compound	symmetry	system	method	volume [Å³ per atom]	experiment
NbMoSiC3	P3m1	P3m1 order with 14% unlike pairs	r²SCAN	12.5	-
Hg2Zn3SSe4	R3m	-	r²SCAN	24.7	-
CsTlCd2Sb2	P-3m1	-	MACE-MPA-0 (machine-learned potential)	35.6	-
hcp argon	P6_3/mmc	-	vdW-DF3-opt2	35.7	-
SnGeTe3	P-31m	-	r²SCAN+rVV10	31.8	-
A15 triniobium aluminide	Pm-3n	uniaxially strained by -1% along [001]	r²SCAN	17.4	-
Ru3RhAl4	Cmmm	-	r²SCAN-L	13.4	-
Fe3Co3PdNi5	Pmm2	pressurized to 12 GPa	EAM (force field)	10.8	-
TiRhPdGa	F-43m	-	GGA-PBEsol	14.3	-
Si3CO8	C2	-	HSE	14.1	-
wurtz-stannite Cu2CdSiS4	-	+1.5% biaxial strain parallel to (010)	SevenNet-l3i5 (machine-learned potential)	19.8	unstrained Cu2CdSiS4 (Pmn21): volume = 19.24 Å³/atom (diffraction)
VWO5	C2/c	-	GGA-PBEsol	14.5	-